Calculated properties

r2SCAN run on rhombohedral BeCd2Mg2Te5 (R3m) finished: calculated E_gap = 1.96 eV
PBEsol run on rhombohedral Zn3CdO4 (R3m), ε_biax = -0.8% in the (11-20) plane finished: volume = 12.6 Å^3/atom
rVV10 run on triclinic SnGe3O4 (P1), ε_biax = +2.25% in the (001) plane finished: lowest zone-center optical phonon frequency (negative if imaginary) = 82.65 1/cm
PBEsol run on tetragonal Ga2Cr5Ti (P-4m2) finished: bulk elastic modulus = 213 GPa
PET-OMat-S (machine-learned potential) run on orthorhombic Al2AgPt2Zr3Mg (Amm2) finished: GH = 55.82 GPa, modulus of elasticity (Hill average) = 145.5 GPa, Poisson's ratio (Voigt–Reuss–Hill average) = 0.304, longitudinal wave velocity of the polycrystalline aggregate = 4.846 km/s, vt (polycrystal) = 2.574 km/s, Debye characteristic temperature from elastic data = 323.1 K
GFN1-xTB (tight binding) run on WSi3C4 (Amm2), -4.5% biaxial strain in the (001) plane, other dimensions held finished: calculated E_gap = 0.00 eV
HSE06+D3(BJ) run on trigonal MoHfS3Te (P3m1), at 1 GPa finished: volume = 19.3 Å^3/atom
PET-OMAD-S (machine-learned potential) run on MoPt2-type Pt2W finished: volume = 15.0 Å^3/atom
r2SCAN run on triclinic Ge4S5O3 (P1) (remark: doubtful: two programs disagree under PBEsol) finished: mean separation ⟨d⟩ between oxygen and its 2 closest neighbors = 1.769 Å
HSE06 run on trigonal Zn2CdSeTe2 (P3m1) finished: me* = 0.12 m_0
MACE-MPA-0 (machine-learned potential) run on monoclinic Zn2AuAg3Mg2Ca2 (C2) finished: E_form = -0.33 eV per atom
r2SCAN run on SrLaZnIn (F-43m), on the lattice of CaLaZnIn finished: mean nearest-neighbour (NN) spacing = 3.311 Å, mean Sr-site bond distance (CN = 8) = 3.311 Å
PBEsol run on monoclinic KRbFrH3 (C2/m) finished: E_form = -0.16 eV per atom
HSE06 run on Hf4AlSnC2 (P-6m2) finished: calculated E_gap = 0.00 eV
PBEsol run on monoclinic ZnCa3O4 (Pm) finished: bulk elastic modulus = 93 GPa
MACE-MPA-0 (machine-learned potential) run on tetragonal AuAg2Hf (I4/mmm) finished: GH = 32.77 GPa, modulus of elasticity (Hill average) = 90.35 GPa, second-order elastic constant C11 = 154.9 GPa, second-order elastic constant C12 = 121.4 GPa, second-order elastic constant C13 = 106.1 GPa, second-order elastic constant C33 = 143.6 GPa
SevenNet-l3i5 (machine-learned potential) run on trigonal Rb6OTe2 (P-3m1) finished: second-order elastic constant C44 = 5.84 GPa, frequency of the highest optical mode at Γ in the computed cell = 228.3 1/cm, Poisson's ratio (Voigt–Reuss–Hill average) = 0.311, longitudinal wave velocity of the polycrystalline aggregate = 2.603 km/s, vt (polycrystal) = 1.362 km/s, Debye characteristic temperature from elastic data = 134.4 K
PBEsol run on Cu2O (Pn-3m), +1.5% uniaxial strain along [110] finished: volume = 12.6 Å^3/atom; vs experiment: unstrained Cu2O (Pn-3m): volume = 12.97 Å³/atom (diffraction)
HSE06 run on monoclinic WZnSrO5 (C2/c) finished: calculated direct gap Eg,dir = 4.083 eV
rVV10 run on Pb4Te4SeS (P2/m) finished: volume = 32.8 Å^3/atom
r2SCAN run on orthorhombic CuNiMg (Imma) finished: room-temperature resistivity = 7.7 μΩ-cm
PET-OMat-S (machine-learned potential) run on tetragonal B7N4As3 (I-4m2) finished: second-order elastic constant C44 = 161.8 GPa, Poisson's ratio (Voigt–Reuss–Hill average) = 0.218, estimated Vickers hardness (empirical correlation) = 22.86 GPa, longitudinal wave velocity of the polycrystalline aggregate = 9.447 km/s, vt (polycrystal) = 5.673 km/s, Debye characteristic temperature from elastic data = 898.6 K
r2SCAN run on orthorhombic AlGaB2P4 (Amm2), lattice fixed to that of GaAlB2As4 finished: calculated direct gap Eg,dir = 1.284 eV
PET-MAD-S 1.6 (machine-learned potential) run on Zn4AuCu (P4/mmm) finished: bulk elastic modulus = 103 GPa